Computed values

As measured, Mg2GeO4 (spinel, Fd-3m) has an optical gap of 5.1 eV (film, spectroscopic ellipsometry).
Q: What does DFT-HSE06 give for spinel Mg2GeO4?
A: The computed direct band gap is 5.19 eV and the bandgap calculated with spin–orbit coupling (SOC) is 5.18 eV.

Q: What does DFT-r2SCAN give for RhNbO4 (space group Cmmm)?
A: The formation energy per atom is -2.03 eV per atom.

Q: What does r²SCAN+rVV10 give for the (1 1 -3) surface of LiGdHg7Zn7Se8S8 (space group Cm)?
A: The specific surface energy is 0.48 J/m^2.

Q: What does DFT-r2SCAN give for the (2 2 1) surface of Mo2MnSi2 (space group P4/mbm)?
A: The WF is 4.60 eV.

Q: What does DFT-r2SCAN give for Sr3Ir8Ge7Si (space group P4mm)?
A: The G-modulus is 54 GPa and the Young's modulus E is 137 GPa.

Task: estimate the DFT-r2SCAN result for LiGdCd10O8S4 (space group P1).
Answer: formation energy per atom -1.27 eV per atom

Q: What does r²SCAN+rVV10 give for RaAc5Sb2Te4 (space group P4/mmm)?
A: The formation energy per atom is -1.72 eV per atom.

Q: What does DFT-HSE06 give for Ag3TaTe4 (space group P-43m)?
A: The computed energy band gap is 1.94 eV.

Task: estimate the r²SCAN+rVV10 result for ZnBeTe2 (space group R3m).
Answer: formation energy per atom -0.47 eV per atom

Q: What does r²SCAN+rVV10 give for Nb5V7O30 (space group Pm)?
A: The computed energy band gap is 1.81 eV.

Task: estimate the r²SCAN+rVV10 result for MgGaS2Cl (space group P-3m1).
Answer: average volume per atom 21.1 Å^3/atom

Task: estimate the r²SCAN+rVV10 result for BaSr2RhBO2N (space group P4/nmm).
Answer: magnetic moment per atom 0.00 μB/atom

Task: estimate the derived from HSE06, and from the study of self-trapping (r²SCAN+rVV10, with the carrier's self-interaction removed) result for Cs2TcO3F3 (space group P63mc).
Answer: computed band-gap energy reduced by the depth of the small hole polaron level 2.06 eV

Task: estimate the r²SCAN+rVV10 result for Nd2Zn2I (space group P63/mmc) (remark: 4f moments left out; the magnetic order is undecided).
Answer: max. atomic moment 0.15 μB, net magnetization 0.07 T, modulus of the electron spin polarization P(EF) 26 % and energy of the lowest non-ferromagnetic order relative to the ferromagnetic state 2 meV per magnetic atom

Task: estimate the DFT-r2SCAN result for the (3 1 0) surface of Hf5BN4 (space group I4/m).
Answer: WF 2.64 eV

Task: estimate the r²SCAN+rVV10 result for Pa2GeO6 (space group P-1).
Answer: average volume per atom 13.9 Å^3/atom

When Al2Se3 (Cc) is measured, the band gap is 3.1 eV.
Q: What does DFT-HSE06 give for Al2Se3 (space group Cc)?
A: The computed energy band gap is 2.90 eV.

Q: What does DFT-HSE06 give for TaAsO4 (space group P21/c)?
A: The computed direct band gap is 3.87 eV and the bandgap calculated with spin–orbit coupling (SOC) is 3.86 eV.

Task: estimate the DFT-r2SCAN result for Y2GeWO8 (space group I-4m2).
Answer: bulk modulus 140 GPa

Q: What does SCAN give for LiRh3O6 (space group C2/m)?
A: The crystallographic density Dx is 6.04 g/cm^3 and the density of states at the Fermi level is 0.52 per eV per atom.

Task: estimate the DFT-r2SCAN result for Cu3Au-type MgPt3.
Answer: bulk modulus 205 GPa

Task: estimate the DFT-r2SCAN result for Rb4Mo14N21 (space group P-6).
Answer: magnetic moment per atom 0.00 μB/atom

Task: estimate the G0W0 with spin-orbit coupling result for ZnAl6As4Se4 (space group F-43m).
Answer: computed energy band gap 2.47 eV

Q: What does r²SCAN+rVV10 give for TeO2 (space group C2/c) (remark: with most of the surface rearranged)?
A: The Wulff-averaged surface energy is 0.43 J/m^2, the surface area fraction of the dominant form on the equilibrium crystal shape is 26 %, the flatness of the equilibrium crystal shape is 1.07, the elongation ratio of the Wulff shape is 1.27, the equilibrium morphology sphericity is 0.92 and the E_f of a 5 nm nanoparticle is -1.029 eV per atom.

Task: estimate the DFT-r2SCAN result for the (120) surface of NaMoO3 (space group Pnma).
Answer: specific surface energy 1.12 J/m^2

Q: What does r²SCAN+rVV10 give for Nb3Mo3TlIn2B6 (space group Pmmn) (no spin)?
A: The crystallographic density Dx is 8.43 g/cm^3, the energy of cohesion is 6.12 eV per atom and the density of states at the Fermi level is 0.353 per eV per atom.

Task: estimate the DFT-r2SCAN result for the (0 0 1) surface of MoNi4Cu2Bi (space group I-4m2) (no spin).
Answer: specific surface energy 0.16 J/m^2

Task: estimate the r²SCAN+rVV10 result for ZnBe4Se5 (space group I-4).
Answer: magnetic moment per atom 0.00 μB/atom

Task: estimate the DFT-HSE06 result for Zn26SnTe27 (space group Cm).
Answer: bandgap calculated with spin–orbit coupling (SOC) 2.01 eV

Q: What does DFT-r2SCAN give for Y3Ru4Si4 (space group I4/mmm)?
A: The G-modulus is 73 GPa and the Young's modulus E is 185 GPa.

Q: What does DFT-r2SCAN give for La2TbAu2As4 (space group C2/m) (no spin)?
A: The average volume per atom is 24.9 Å^3/atom.

Q: What does DFT-PBEsol give for the (0001) surface of Hf3Ti2C (space group P63/mmc)?
A: The specific surface energy is 1.80 J/m^2.